Calculated properties

| crystal | symmetry | measured | method | calculated electronic band gap [eV] |
|---|---|---|---|---|
| ZnCdSeS | I2$_{1}$2$_{1}$2$_{1}$ | Cd0.5Zn0.5S0.5Se0.5 (wurtzite, P63mc): band gap = 2.45 eV (film, 300 K, optical transmission) | HSE | 2.2 |
| InZn$_{2}$AgTe$_{4}$ | I$\bar{4}$2m | - | DD-r²SCANH with spin-orbit coupling | 1.4 |
| MoBi$_{2}$O$_{6}$ | Cmce | MoBi2O6 (Pca21): band gap = 2.7 eV (approximate value) | HSE | 1.0 |
| wurtzite-stannite Cu2CdGeS4 | Pmn21 | band gap = 2.04 eV (powder, external quantum efficiency edge) | an optimally tuned hybrid with spin-orbit coupling | 1.9 |
| Cd(C$_{5}$H$_{3}$O$_{2}$N$_{2}$)(N$_{3}$) | P2$_{1}$/c | - | r²SCAN+D4 | 2.6 |
| α-SnSe | Pnma | band gap = 0.88 eV (B29) | HSE | 1.0 |
| delafossite AlAgO$_{2}$ | R$\bar{3}$m | optical gap = 3.6 eV (powder, diffuse reflectance) | TASK | 2.4 |
| As$_{2}$Te$_{2}$Se | R$\bar{3}$m | As2Te2Se (amorphous): optical gap = 1.2 eV (absorption gap extrapolated to 0 K) | evGW0 | 0.7 |
| SnCdAg$_{2}$Te$_{3}$S | Cm | - | HSE | 0.6 |
| Mg3MnTe4 | P-43m | - | HSE | 3.1 |
| KGd2AgS4 | Cmcm | - | HSE | 2.2 |
| Sr$_{3}$ScB$_{3}$O$_{9}$ | R$\bar{3}$ | - | HSE | 6.7 |
| InMgAgTe$_{3}$ | Cm | - | r²SCAN+rVV10 | 0.8 |
| ordered In$_{0.75}$Ga$_{0.25}$P | I$\bar{4}$2m | In0.75Ga0.25P (P63mc): band gap = 1.6 eV (nanostructure, 10 K, photoluminescence assigned to band-to-band emission) | DD-r²SCANH with spin-orbit coupling | 1.8 |
| NbAl$_{11}$La$_{6}$O$_{28}$ | C2 | - | r²SCAN | 4.0 |
| ordered Mg$_{0.75}$Zn$_{0.25}$O | Pm$\bar{3}$m | - | DD-RSH-CAM with spin-orbit coupling | 6.2 |
| AlCdCuS$_{3}$ | C222$_{1}$ | - | TASK | 2.3 |
| NaLaNb4O12 | I4/mmm | - | DD-RSH-CAM with spin-orbit coupling | 3.7 |
| RuPt8 | I4/mmm | - | r²SCAN | 0.0 |
| GaO | Imm2 | - | DD-RSH-CAM with spin-orbit coupling | 4.0 |
| sphene (TiCaSiO$_{5}$) | C2/c | - | r²SCAN+rVV10 | 3.5 |
| ZnBeSi$_{2}$As$_{4}$ | I$\bar{4}$ | - | HSE | 1.8 |
| Zn$_{2}$SiS$_{4}$ | I$\bar{4}$2m | - | HSE | 4.1 |
| AlSiAs | R3m | - | HSE | 1.6 |